Simulation summary

Fr2BaSrF6 (space group Fm-3m), -1% biaxial strain in the (111) plane by HSE06 hybrid DFT (remark: without LO-TO splitting) -> maximum zone-center phonon frequency (no LO-TO splitting) 422 cm⁻¹
orthorhombic In2AlBAs4 (space group Amm2) by DFT-LDA (remark: without LO-TO splitting) -> maximum zone-center phonon frequency (no LO-TO splitting) 536 cm⁻¹
hexagonal SnCo3Ge2 (space group P6/mmm) by HSEsol (remark: without LO-TO splitting) -> maximum zone-center phonon frequency (no LO-TO splitting) 349 cm⁻¹
monoclinic ordered La3AsSe1.5S0.5 (space group C2), cell parameters taken from La6P2Se3S by r2SCAN meta-GGA (remark: without LO-TO splitting) -> maximum zone-center phonon frequency (no LO-TO splitting) 234 cm⁻¹
monoclinic Li2YRhO4 (space group P2/m) by DFT (PBEsol) (remark: without LO-TO splitting) -> maximum zone-center phonon frequency (no LO-TO splitting) 538 cm⁻¹
Sr2PdSe (space group R-3m) by MACE-MPA-0 (machine-learned potential) (remark: without LO-TO splitting) -> maximum zone-center phonon frequency (no LO-TO splitting) 143 cm⁻¹
cubic Nb4Rh4Sn3Sb (space group P-43m) by DFT (PBEsol) (remark: without LO-TO splitting) -> maximum zone-center phonon frequency (no LO-TO splitting) 227 cm⁻¹
GdVO4 (space group I41/amd) by PBE0 (remark: without LO-TO splitting) -> maximum zone-center phonon frequency (no LO-TO splitting) 931 cm⁻¹ [experiment: highest zone-centre phonon = 884 cm⁻¹ (Raman)]
monoclinic AlBN2 (space group Pm) by r²SCAN+rVV10 (remark: without LO-TO splitting) -> maximum zone-center phonon frequency (no LO-TO splitting) 1424 cm⁻¹
IrN2 (space group P21/c), +1.5% uniaxial strain along [100] by r2SCAN meta-GGA (remark: without LO-TO splitting) -> maximum zone-center phonon frequency (no LO-TO splitting) 861 cm⁻¹
monoclinic CoNi3Ag2 (space group P2/m), cell parameters taken from CoNi3Cu2 by MACE-MPA-0 (machine-learned potential) (remark: without LO-TO splitting) -> maximum zone-center phonon frequency (no LO-TO splitting) 341 cm⁻¹
triclinic RbCdAsBr3Cl3 (space group P1), cell parameters taken from RbCdSbBr3Cl3 by PET-OMAD-S (machine-learned potential) (remark: without LO-TO splitting) -> maximum zone-center phonon frequency (no LO-TO splitting) 223 cm⁻¹
rhombohedral AgAl4 (space group R-3m), uniaxial [11-20] strain of +2% by DFT (PBEsol) (remark: without LO-TO splitting) -> maximum zone-center phonon frequency (no LO-TO splitting) 334 cm⁻¹
trigonal TaNb2VN4 (space group P3m1) by DFT (PBEsol) (remark: without LO-TO splitting) -> maximum zone-center phonon frequency (no LO-TO splitting) 635 cm⁻¹
trigonal ordered ZnS0.5Se0.25Te0.25 (space group P3m1) by PET-OMat-S+D3(BJ) (machine-learned potential) (remark: without LO-TO splitting) -> maximum zone-center phonon frequency (no LO-TO splitting) 328 cm⁻¹
rhombohedral ordered CdSe0.2Te0.8 (space group R3m), -2% isotropic strain within the (0001) plane by Stillinger-Weber (force field) (remark: without LO-TO splitting) -> maximum zone-center phonon frequency (no LO-TO splitting) 241 cm⁻¹